Compound	Space group	Case	Method	Remark	Result	measured
tetragonal K2MgH4	I4/mmm	+3.6% biaxial strain in the (001) plane, other dimensions held	DFT (PBEsol)	without LO-TO splitting	ω_max(Γ) 1031 cm-1	-
hexagonal Cr2SbTe	P-6m2	-2.4% biaxial strain in the (0001) plane	DFT (PBEsol)	-	electronic DOS in a window of about ±0.2 eV centered on the Fermi energy 0.612 states/eV per atom; average electron speed at the Fermi level 3.890 10⁵ m/s; spin polarization around the Fermi energy 29.06 %; largest local magnetic moment (spin contribution) 2.890 Bohr magnetons; strain energy 10.84 meV/atom; average in-plane stress (σ_xx + σ_yy)/2 (tensile > 0) -3.596 GPa	-
ε-MoO3	-	-	rVV10	-	compression modulus 56 GPa	-
antiperovskite MgCo3C	Pm-3m	-	DFT (PBE)	-	magnetic moment 0.22 Bohr magnetons per atom	-
CoWP	Pnma	+2.4% biaxial strain in the (001) plane	PET-OMat-S (machine-learned potential)	-	average volume per atom 12.6 Å^3/atom	-
Mg3Zn	Pm-3m	-	DFT (PBEsol)	without LO-TO splitting	ω_max(Γ) 282 cm-1	-
cubic Ge7C	P-43m	-	GFN1-xTB (tight binding)	-	isotropic shear modulus μ (Hill approximation) 36.51 GPa; isotropic Young's modulus in the Voigt–Reuss–Hill (VRH) scheme 95.64 GPa; single-crystal elastic constant C11 125.2 GPa; single-crystal elastic constant C12 63.13 GPa; single-crystal elastic constant C44 40.69 GPa	-
MnFePtNi9	P3m1	-0.8% biaxial strain in the (0001) plane	DFT (PBEsol)	-	magnetic moment 0.98 Bohr magnetons per atom	-
trigonal PbMoSe4	P3m1	on the lattice of SnMoSe4	rev-vdW-DF2	-	mean distance to the closest neighbouring atom 2.713 angstrom; mean distance d_avg of the 6 nearest atoms from the Pb site 2.824 angstrom	-
rhombohedral BaTiO3	-	+4.5% shear strain between [0001] and [11-20]	DFT (PBE)	-	strain energy 2.652 meV/atom; stress in shear 1.302 GPa	-
trigonal Al3NP2	P3m1	-	WC	doubtful: it includes the strain energy of another functional's geometry	formation enthalpy -0.60 eV per atom	-
PbSi5N8	R-3m	-	DFT (PBEsol)	without LO-TO splitting	ω_max(Γ) 876 cm-1	-
monoclinic Pt2NiCu3	Cm	-	SevenNet-0 (machine-learned potential)	-	isotropic shear modulus μ (Hill approximation) 55.53 GPa; isotropic Young's modulus in the Voigt–Reuss–Hill (VRH) scheme 152.3 GPa; Poisson's ratio (Hill) 0.371; longitudinal sound speed in the polycrystalline material 4.471 km/s; shear sound speed (polycrystalline) 2.022 km/s; elastic-constant Debye temperature T_D 288.4 K	-
monoclinic ZrSi7C8	Pm	-	r2SCAN meta-GGA	-	mean distance d_avg of the 4 nearest atoms from the Zr site 2.107 angstrom	-
Hf2TiVO8	Cm	-2% biaxial strain in the (100) plane	DFT (PBEsol)	-	magnetic moment 0.08 Bohr magnetons per atom	-
TiSn	P-3m1	-	PET-OMat-S (machine-learned potential)	-	average volume per atom 24.5 Å^3/atom	-
monoclinic TaWSe4	C2/m	+1% uniaxial strain along [001]	PBE+D3(BJ)	doubtful	electronic DOS in a window of about ±0.4 eV centered on the Fermi energy 0.455 states/eV per atom	-
monoclinic CdHgCl4	C2/m	-	r2SCAN+D3(BJ)	-	formation enthalpy -1.11 eV per atom	-
Sb4SSe5	-	sheet	DFT (PBE)	-	electron affinity χ 4.88 eV	-
tetragonal MgScTe2I	I-4m2	-	DFT-LDA	-	lowest zone-center optical phonon frequency (negative if imaginary) -38.88 cm-1	-
CdMg2ZnS3Se	Cm	+1.2% biaxial strain in the (001) plane	SevenNet-0+D3(BJ) (machine-learned potential)	-	average volume per atom 23.2 Å^3/atom	-
TaNO	C2/m	+1.6% uniaxial strain along [100]	DFT (PBEsol)	-	average volume per atom 13.5 Å^3/atom	unstrained TaNO (C2/m): volume 13.51 Å³/atom (diffraction)
trigonal Mg4As2O9	P-3c1	-	DFT (PBEsol)	-	calculated direct band gap 3.079 eV	-
orthorhombic CrSO3F	Pnma	-	PBE+U	-	formation enthalpy -1.64 eV per atom	-
tetragonal SnSi4Ge5	I-4	-	AM05	doubtful	electron effective mass m* 0.27 m₀	-
monoclinic LuYTa2O8	P2	-	DFT (PBE)	-	reciprocal of the direction-averaged inverse hole effective mass 2.165 m₀	-
monoclinic Ta2NbAsO10	Pm	-	r2SCAN meta-GGA	-	average volume per atom 13.2 Å^3/atom	-
tetragonal WTaGe2Si2	P4/mmm	-	DFT (PBEsol)	-	electronic DOS in a window of about ±0.2 eV centered on the Fermi energy 0.244 states/eV per atom; ħω_p (directional average) 3.927 eV; in-plane Drude plasma frequency 4.426 eV; unscreened plasma frequency along c 2.663 eV; orientation-averaged ρλ product 21.68 10⁻¹⁶ Ω m²; basal-plane ρλ 17.33 10⁻¹⁶ Ω m²	-
CsCl-type RuTi	-	-	r2SCAN meta-GGA	-	single-crystal elastic constant C44 91.87 GPa; Poisson's ratio (Hill) 0.283; longitudinal sound speed in the polycrystalline material 6.697 km/s; shear sound speed (polycrystalline) 3.687 km/s; elastic-constant Debye temperature T_D 502.6 K	-
trigonal AuGaSeTe	P3m1	at 2 GPa	DFT (PBE)	-	lattice parameter a 4.316 angstrom; c lattice constant 6.922 angstrom; theoretical density 7.038 g/cm^3; mean distance to the closest neighbouring atom 2.525 angstrom; mean distance d_avg of the 4 nearest atoms from the Ga site 2.657 angstrom	-
trigonal GeGa2Sb2S7	P3m1	-	rVV10	-	reciprocal of the direction-averaged inverse hole effective mass 0.575 m₀	-
rhombohedral CuIn	R-3m	-	DFT (PBEsol)	-	theoretical density 8.535 g/cm^3; mean distance to the closest neighbouring atom 2.743 angstrom; lattice parameter a 3.107 angstrom; c lattice constant 12.45 angstrom; minimum Cu–neighbor distance d_min 2.743 angstrom	-